1. baddeleyite-type TiO₂, (001) surface plane, 5.0 Å thick film: WC calculated bandgap energy 2.78 eV [measured: bulk TiO2 (phase not stated): band gap = 3.2 eV]
2. rhombohedral Cd1 Pb1 Te2 in R-3m, (11-20) surface plane, 6.7 Å thick film: DFT (PBEsol) IP 4.61 eV
3. S5 Se1 Sn2 Zr1, isolated sheet: WC (remark: doubtful: it includes the strain energy of another functional's geometry) ΔE_mix vs. isostructural 2D ZrSn₂S₆ and 2D ZrSn₂Se₆ -5.805 meV per atom
4. Mg2HfZrO6 in R3: MACE-MPA-0 (machine-learned potential) formation energy -3.27 eV/atom
5. rhombohedral Co1 O3 Sn1 in R32: rSCAN (remark: doubtful: it includes the strain energy of another functional's geometry) formation energy -1.58 eV/atom
6. Ti2SiGe in Pmn21, (100) surface, 9.2 Å film: DFT (PBEsol) calculated bandgap energy 0.00 eV
7. orthorhombic Nb1 O4 W1 in Cmmm, (010) surface plane, 10.7 Å thick film: DFT (PBE) calculated bandgap energy 0.00 eV
8. antiperovskite Ca3PbO in Pm-3m: DFT (PBE) volume 23.2 Å³ per atom [measured: volume = 22.77 Å³/atom (diffraction)]
9. monoclinic Ca2 Cl2 P2 Sn1 in Pm: DFT (PBEsol) calculated largest energy gap near the Fermi level 0.336 eV, calculated HOMO-LUMO gap 0.336 eV
10. LiNO3 in R-3c, neutral N vacancy, 40-atom cell: DFT (PBEsol) avg. 1NN radial relaxation around the defect (+ outward, − inward) -0.361 angstrom, maximum displacement of a host atom from its unrelaxed position 1.185 angstrom
11. orthorhombic Cu3 Ni1 in Pmmm, (110) surface plane, 6.1 Å thick film: EAM (force field) surface energy 2.19 J/m^2
12. B20 RuGe in P2₁3, (001) surface plane, 12.0 Å thick film: DFT (PBE) surface energy 1.61 J/m^2
13. hexagonal ordered FeSn₀.₅Si₀.₅ in P-6m2: DFT (PBEsol) crystal density 7.382 g/cm^3, average nearest-neighbour interatomic distance 2.401 angstrom, lattice parameter a 5.102 angstrom, c-axis length 7.738 angstrom, average nearest-neighbor distance around Sn (CN = 6) 2.545 angstrom
14. W3S4Se2 in Cm, sheet, 2 layers: HSE06@PBE calculated direct band gap 1.859 eV
15. WMo2S4Se2 in Cm, sheet, 2 layers: PBE+D3(BJ) (remark: doubtful) electron affinity χ 3.92 eV
16. CaWO4 in I41/a: DFT (PBE) formation energy -2.64 eV/atom [measured: formation enthalpy = -1645.2 kJ/mol (single crystal, 298 K)]
17. orthorhombic Ru1 Se1 Te1 in Pmn2₁, (100) surface plane, 7.9 Å thick film: RPBE (remark: doubtful: it includes the strain energy of another functional's geometry) surface energy 0.94 J/m^2
18. cubic Pd1 Si1 Ti1 in F-43m, (110) surface plane, 4.1 Å thick film: DFT (PBEsol) IP 4.26 eV
19. CuPt-ordered Ga₀.₅Al₀.₅As: DFT-LDA calculated direct band gap 0.824 eV
20. InCu3O2 in R-3m, (0001) surface, 6.5 Å film: DFT (PBEsol) calculated bandgap energy 0.86 eV
21. monoclinic ordered Hf₀.₅Ti₀.₅O₂ in C2, (100) surface plane, 7.3 Å thick film: DFT (PBE) electron affinity χ 4.64 eV
22. cubic O1 Zn1 in F-43m, (110) surface plane, 11.3 Å thick film: DFT (r2SCAN) electron affinity χ 4.63 eV [measured: O1 Zn1 (wurtzite, P63mc): electron affinity = 4.35 eV]
23. orthorhombic Mo2 Nb1 Ti1 in Imm2: MACE-MPA-0 (machine-learned potential) volume 16.4 Å³ per atom
24. monoclinic Ag3 Bi1 In2 O6 in C2/m: DFT (PBE) formation energy -0.95 eV/atom
25. rhombohedral Al2 O3 in R3m, (11-20) surface plane, 7.6 Å thick film: DFT (PBEsol) surface energy 1.66 J/m^2 [measured: Al2 O3 (phase not stated): mean surface energy = 0.905 J/m² (face)]
26. fluorite-type LaH₂, (311) surface plane, 10.1 Å thick film: DFT (PBEsol) E_vac − E_F 2.54 eV
27. monoclinic I8 Pb3 Sn1 in P2/m, isolated sheet, 2 ML: r2SCAN+D3(BJ) electron affinity χ 3.67 eV
28. orthorhombic Pt3 Si2 in Cmcm: DFT (PBE) crystal density 13.92 g/cm^3, average nearest-neighbour interatomic distance 2.503 angstrom, lattice parameter a 3.298 angstrom, cell parameter along the b axis 12.20 angstrom, c-axis length 7.612 angstrom, average nearest-neighbor distance around Si (CN = 7) 2.545 angstrom
29. monoclinic Mg1 O3 Si1 in C2/m: MACE-MPA-0 (machine-learned potential) bulk modulus B_0 170 GPa [measured: Mg1 O3 Si1 (orthorhombic perovskite, Pnma): bulk modulus = 261 GPa]
30. KNbO3 in P4mm, W substituting for Nb, under +2.25% of biaxial strain in the (001) plane, 25% W: DFT-LDA lattice parameter a 4.036 angstrom, c-axis length 3.910 angstrom, mean distance between the dopant and its 6 nearest neighbours 1.953 angstrom, volumetric strain based on volume per atom -0.637 %
31. cubic As1 Li4 P3 Zn4 in P-43m, Sn_As defect, 1-in-4 replacement: PBEsol+D3 (remark: doubtful) ΔE_sub 2.17 eV
32. trigonal Bi1 Te1 in P-3m1: PBE+D3 calculated HOMO-LUMO gap 0.072 eV